{"compound": "triclinic Ba6Al4B14O33", "space_group": "No. 2", "system": "structure relaxed at the r²SCAN level", "method": "LC-ωPBE", "calculated energy band gap [eV]": 11.84}
{"compound": "ferroelectric LiTaO3", "space_group": "R3c", "method": "r2SCAN meta-GGA", "E_coh [eV atom⁻¹]": 6.56}
{"compound": "monoclinic K4GeP4S12", "space_group": "No. 15", "method": "SCAN", "V/N [Å³/atom]": 26.3, "experiment": "volume 25.91 Å³/atom (293 K, diffraction)"}
{"compound": "Heusler SnTiCo2", "method": "r2SCAN+rVV10", "E_coh [eV atom⁻¹]": 4.99}